Task: estimate the PBE result for Ag1 Cs1 Po1 (Cmcm).
Answer: cell volume per atom 47.7 Å3/atom

Task: estimate the r2SCAN+rVV10 result for As2 Ba1 Si2 (P42mc).
Answer: cell volume per atom 24.9 Å3/atom

Q: What does r2SCAN+U give for NaVWCl6 (P312)?
A: The cell volume per atom is 24.0 Å3/atom.

Task: estimate the r2SCAN+U result for ErFe3(BO3)4 (R32).
Answer: cell volume per atom 9.9 Å3/atom
Experimentally, ErFe3(BO3)4 (R32) has a volume of 10.03 Å³/atom (296 K, diffraction).

Task: estimate the r2SCAN+rVV10 result for CsCd3AuTe4 (I-4m2).
Answer: cell volume per atom 36.5 Å3/atom

Task: estimate the PBE result for B2 Mg1 O1 Ti2 (Cmmm).
Answer: cell volume per atom 10.8 Å3/atom

Task: estimate the r2SCAN+rVV10 result for Ba5 P4 (Cmce).
Answer: cell volume per atom 32.3 Å3/atom
In the lab, Ba5 P4 (Pnma) shows a volume of 32.10 Å³/atom (diffraction).

Q: What does PBE give for Cl6 Ta1 Tl1 (P-3m1)?
A: The cell volume per atom is 50.5 Å3/atom.